Calculated properties

crystal & space group & case & functional & calculated bandgap [eV] & expt. \\
\hline
Sc4GaSeS2 & P2/m & - & HSE12s & 0.0 & - \\
Mg4PdCu3 & P4/mmm & - & LAK & 0.0 & - \\
TaCu5 & P-62m & +1% uniaxial strain along [0001] & TM & 0.0 & - \\
Sr2Cu2ZnO2S2 & I4/mmm & - & r2SCAN0 & 3.4 & band gap = 2.7 eV \\
B2 NiTi & Pm-3m & at 16 GPa & hybrid DFT (HSE06) & 0.0 & NiTi (austenite, Pm-3m) at ambient pressure: band gap = 0 eV (metallic, no gap) \\
Mg2PN3 & Cmc21 & -2.4% uniaxial strain along [010] & hybrid DFT (HSE06) & 5.3 & unstrained Mg2PN3 (Cmc21): band gap = 5.0 eV (powder, diffuse reflectance) \\
Sc7P3 & P63mc & - & DFT (LDA) & 0.0 & - \\
CaBi2GeO6 & R3 & - & GW (G0W0 from HSE06) & 4.4 & - \\
Hg3ZnSTe3 & R3m & - & r2SCANh & 0.5 & - \\
orpiment (As2S3) & P21/c & -3.6% uniaxial strain along [001], other dimensions held & HSE06+D3(BJ) & 2.6 & unstrained As2S3 (orpiment, P21/c): band gap = 2.6 eV (approximate) \\
Ru3Ni3Ge2Si2 & Cm & - & hybrid DFT (HSE06) & 0.0 & - \\
SnGeSe2 & P4/mmm & - & hybrid DFT (HSE06) & 0.0 & - \\
LuCuO2 & R-3m & - & r2SCAN+D3(BJ) & 2.7 & - \\
Na2YScTe4 & P2/m & - & DFT-PBEsol & 0.7 & - \\
Cd5Zn2Se3Te4 & R3m & - & hybrid DFT (HSE06) & 1.0 & - \\
UPdSb2 & P4/nmm & +3% biaxial strain in the (001) plane, other dimensions held & DFT-PBEsol & 0.0 & - \\